PET-OMAD-S (machine-learned potential) predicts that MgZn5O6 [No. 156] has an average volume per atom of 11.8 A^3/atom.
PBEsol predicts that zinc tin nitride [No. 156] has an average volume per atom of 13.4 A^3/atom.
LDA predicts that Hg2ZnTe3 [No. 44] (uniaxial strain ∥ [010]: +3%) has an average volume per atom of 31.9 A^3/atom.
PBE predicts that Hf3ZrO8 [P2/m] (at 3 GPa) has an average volume per atom of 12.6 A^3/atom.
PBE gives PbCdSeTe [No. 38] (pressurized to 8 GPa) an average volume per atom of 26.5 A^3/atom.
optB88-vdW gives CaPt2Cd [Fm-3m] an average volume per atom of 19.3 A^3/atom.
PBE predicts that Ta3Ga2 [No. 127] has an average volume per atom of 16.8 A^3/atom.
Experiment gives unstrained PbCl2 (Pnma) a volume of 25.91 Å³/atom (diffraction). r²SCAN gives lead dichloride [No. 225] (uniaxial strain ∥ [110]: -3%) an average volume per atom of 28.4 A^3/atom.
PET-OMat-S (machine-learned potential) predicts that Y2SSe2 [No. 187] (under biaxial strain of -1% in the (0001) plane) has an average volume per atom of 29.5 A^3/atom.
SevenNet-0 (machine-learned potential) gives Li2IrReO6 [No. 146] (under biaxial strain of +1% in the (0001) plane) an average volume per atom of 10.3 A^3/atom.
PET-OMat-S (machine-learned potential) gives Cr5S8 [P-3m1] (at 2 GPa) an average volume per atom of 16.5 A^3/atom.
MACE-MPA-0 (machine-learned potential) predicts that SiGe3C4 [No. 215] has an average volume per atom of 11.9 A^3/atom.
CHGNet 0.3.0 (machine-learned potential) gives Ni3AgAl4 [No. 65] an average volume per atom of 13.1 A^3/atom.
PET-MAD-S 1.6 (machine-learned potential) gives Nb4AsP3 [No. 1] an average volume per atom of 16.4 A^3/atom.
r²SCAN gives Sn2PbSi [No. 160] (uniaxial strain ∥ [0001]: -2%) an average volume per atom of 32.3 A^3/atom.
MACE-MPA-0 (machine-learned potential) predicts that SrCuOS [Pmmm] has an average volume per atom of 18.5 A^3/atom.
PBE predicts that CoFe3B4 [Pm] (-1.2% biaxial strain in the (010) plane) has an average volume per atom of 7.8 A^3/atom.
PBEsol predicts that CaCNSb [No. 160] has an average volume per atom of 22.7 A^3/atom.
PBE predicts that CoSi [Pmmn] has an average volume per atom of 11.2 A^3/atom.
When unstrained InGaO3 (P63/mmc) is measured, the volume is 11.42 Å³/atom (diffraction). PBEsol predicts that InGaO3 [R-3] (+0.5% biaxial strain in the (0001) plane) has an average volume per atom of 11.3 A^3/atom.
Experiment gives BPO4 (I-4) a volume of 10.38 Å³/atom (diffraction). r²SCAN gives cristobalite-type boron phosphate an average volume per atom of 10.5 A^3/atom.
PBE predicts that MgZnCl4 [No. 141] has an average volume per atom of 21.1 A^3/atom.
As measured, unstrained BP (F-43m) has a volume of 11.68 Å³/atom (diffraction). GFN1-xTB (tight binding) predicts that BP [P-6m2] (-2% biaxial strain in the (0001) plane) has an average volume per atom of 15.3 A^3/atom.
GFN1-xTB (tight binding) predicts that ZrMoS4 [No. 8] (remark: doubtful: it relaxed to a cell whose proportions differ from the given one's by over 8%) has an average volume per atom of 19.4 A^3/atom.